| formula | symmetry | case | functional | remark | result | measured |
|---|---|---|---|---|---|---|
| tetragonal ordered In0.2Al0.8N(100) | I-4 | d_slab = 7.1 Å | r2SCAN+SOC | - | calculated smallest direct gap 1.024 eV | In0.2Al0.8N (alloy, P63mc): band gap = 4.44 eV (film, in the basal plane, 300 K, spectroscopic ellipsometry) |
| tetragonal Nb3Au(110) | P4/mmm | d_slab = 9.5 Å | DFT-PBEsol | - | surface energy 2.1 J/m² | - |
| monoclinic MnTi2S4 | C2/m | - | DFT-PBEsol | - | volume 16 Å³ per atom | - |
| monoclinic Sn5BiSe6 | C2/m | In_Sn (site 3 of 3), 1/20 substitution | optB88-vdW | doubtful: it includes the strain energy of another functional's geometry | substitution energy -0.7 eV | - |
| hexagonal Pd3Cu(10-10) | P63/mmc | d_slab = 9.3 Å | rMS-RPBEl | - | work function 4.8 eV | - |
| MoPt2SiGe2 | Pmc21 | (110) surface, 9.9 Å film | rVV10 | - | density of states within about 0.2 eV of the Fermi level 0.449 states/eV per atom | - |
| tetragonal calcium nickel nitride (CaNiN) | P42/mmc | B_N, 1/8 substitution | DFT-PBEsol | - | density of states within about 0.4 eV of the Fermi level 0.423 states/eV per atom | - |
| RuCoGaSi | F-43m | neutral Ga-on-Si antisite, 32-atom cell, from the pure elements | BLYP | doubtful: it includes the strain energy of another functional's geometry | defect formation energy 0.0 eV | - |